According to PBE+D4, a sheet of Sb2SeTe2 (R-3m, no. 166) (2-layer) has an electron affinity of 5.0 eV.
At the PW91 level, the (010) surface plane of Ti2N2O (Cmc2_1, no. 36) (12.1-Å-thick slab) shows an electron affinity of 2.4 eV.
At the HSE06@PBE level, a sheet of HfSn3S8 (P-3m1, no. 164) (1L) shows an electron affinity of 5.5 eV.
According to RPBE, the (11-20) surface plane of ordered Cd0.5Hg0.5S (P3m1, no. 156) (4.2-Å-thick slab) has an electron affinity of 4.0 eV.
At the PBE+D4 level, the (100) surface of CdZn2S2Se (Imm2) (8.0 Å film) shows an electron affinity of 4.0 eV.
At the DFT (PBEsol) level, the (010) surface plane of fergusonite lanthanum niobate (17.1-Å-thick slab) shows an electron affinity of 3.4 eV.
At the DFT-LDA level, the (10-10) surface plane of KTlCl2 (P-3m1, no. 164) (7.5-Å-thick slab) shows an electron affinity of 2.8 eV.
According to r2SCAN meta-GGA, the (11-20) surface plane of InAlAsSb (P3m1, no. 156) (13.0-Å-thick slab) has an electron affinity of 4.0 eV.
According to PBE+D3(BJ), the (010) surface of SnGeO4 (Cmmm) (6.6 Å film) has an electron affinity of 6.4 eV.
At the HSE06 hybrid DFT level, the (11-20) surface plane of β-cuprous chloride (9.3-Å-thick slab) shows an electron affinity of 3.4 eV.
At the DFT (PBE) level, a sheet of 2H-tungsten disulphide (P6_3/mmc, no. 194) (1L) shows an electron affinity of 3.8 eV. When WS2 (R3m) is measured, the electron affinity is 3.62 eV (film, 1 layer, inverse photoemission with UPS).
At the LAK level, the (111) surface of C (Fd-3m) (4.1 Å film, hydrogen-capped) shows an electron affinity of 0.7 eV.
At the DFT (PBE) level, the (110) surface plane of indium(III) antimonide (InSb) (14.1-Å-thick slab) shows an electron affinity of 4.1 eV. As measured, it has an electron affinity of 4.59 eV (single crystal, (110) face, photoelectric threshold minus gap).
According to r2SCAN meta-GGA, the (11-20) surface plane of ordered CdS0.5Se0.5 (R-3m, no. 166) (3.9-Å-thick slab) has an electron affinity of 4.2 eV.
At the PBE+D3(BJ) level, a sheet of BiSbTe3 (R3m, no. 160) (3-layer) (remark: doubtful) shows an electron affinity of 4.3 eV.
According to DFT (PBE), the (11-20) surface of In2PSb (P3m1) (6.6 Å film) has an electron affinity of 4.3 eV.